Calculated properties

compound  symmetry  system  theory  remark  average electron effective mass [m_0]  experiment
MoVTaO8  Cm, #8  at 7.5 GPa  r²SCAN  -  1.14  -
CSi2O6  C222, #21  -  r²SCAN  -  0.53  -
Al2YN3  P-3m1, #164  -  r2SCAN+rVV10  -  0.38  -
BiSb5Te9  -  sheet, +0.5% uniaxial strain along a shortest lattice vector  GGA-PBE  -  0.10  -
GeSc2Se2Te2  Imm2  -  GGA-PBEsol  doubtful: the gap is so narrow that the bands may be inverted  0.39  -
WS2 (tungsten disulfide)  P63/mmc, #194  -  PBE+D3(BJ)  -  0.50  -
rhodochrosite (MnCO3)  R-3c  -1% biaxial strain in the (10-10) plane  GGA-PBE  -  1.58  -
Ta2O5 (tantalum pentoxide)  Cmmm, #65  -1% biaxial strain in the (010) plane  GGA-PBEsol  doubtful  0.38  -
beta-tridymite SiO2  P63/mmc  +0.8% biaxial strain in the (10-10) plane  GLLB-SC  -  0.62  SiO2 (amorphous): electron mass = 0.5 m_e (film, tunnelling effective mass, thermally grown thin oxide, Fowler-Nordheim tunnelling)
Sn3SiO8  Cmmm  +3% biaxial strain in the (100) plane  GGA-PBE  -  0.17  -
ordered Cd2P3I0.5Cl0.5  C2, #5  +1.6% biaxial strain in the (010) plane  GGA-PBE  -  0.32  -
ordered Mg0.5Cd0.5Sn0.5Ge0.5O3  R3, #146  +3% biaxial strain in the (0001) plane  GGA-PBEsol  -  0.21  -
ordered Mg0.5Zn0.5Se0.5Te0.5  Pmm2, #25  +0.5% biaxial strain in the (001) plane  WC  -  0.13  -
ordered GaP0.6As0.4  R3m, #160  -4.5% uniaxial strain along [1-100], other dimensions held  GGA-PBE  -  0.17  -
ScGe2SbTe5  P3m1, #156  -  LDA  -  0.26  -
ordered Sc0.8In0.2N  R-3m, #166  -0.75% biaxial strain in the (10-10) plane  GGA-PBE  doubtful: the result may have an error that comes from the set-up or the analysis  0.38  -
ordered SnGe0.5Si1.5N4  Pm, #6  -  GGA-PBE  -  0.32  -
CdBe4S3Se2  R3m  -  r²SCAN  -  0.54  -
dolomite-type Mg0.5Cd0.5CO3  -  -  WC  doubtful  0.91  -
TiSiC2  P3m1  +3% biaxial strain in the (0001) plane  r²SCAN  doubtful  0.89  -
Ga2S3 (gallium(III) sulfide)  R-3c, #167  -  GGA-PBEsol  -  0.07  -
tetragonal barium titanate  P4mm, #99  +3% biaxial strain in the (100) plane, other dimensions held  LDA  -  0.59  BaTiO3 (P4mm): electron mass = 6.5 m_e (n-type)
SnGeSi2O8  C2  +1% uniaxial strain along [100]  GGA-PBE  -  0.61  -
ordered Cs0.5Li0.5Se  P63/mmc, #194  -  GGA-PBEsol  -  0.52  -
GeTi2O6  C2, #5  -  GGA-PBE  doubtful  1.79  -
3R-molybdenum diselenide  -  +1.5% biaxial strain in the (0001) plane  GFN1-xTB (tight binding)  doubtful: it relaxed to a cell whose proportions differ from the given one's by over 8%  0.91  MoSe2 (1H monolayer, P63/mmc): electron mass = 0.8 m_e (monolayer, temperature dependence of Shubnikov-de Haas oscillation amplitude)
AlBiO3  R3m, #160  +3% biaxial strain in the (0001) plane, other dimensions held  PBE+D3(BJ)  -  0.34  -
Bi2Sb2Se3Te3  R3m  -3% biaxial strain in the (0001) plane, other dimensions held  PBE+D3(BJ)  doubtful: the gap is so narrow that the bands may be inverted  0.12  -
Mg2SnSiO6  R3  -  GGA-PBE  -  0.35  -
GaS  -  sheet  GGA-PBEsol  -  0.32  -
LiI  P63mc  -2.25% biaxial strain in the (0001) plane  GLLB-SC  -  0.35  -
SnTiBa2O6  Pmm2, #25  -1.6% uniaxial strain along [001]  GGA-PBE  -  0.34  -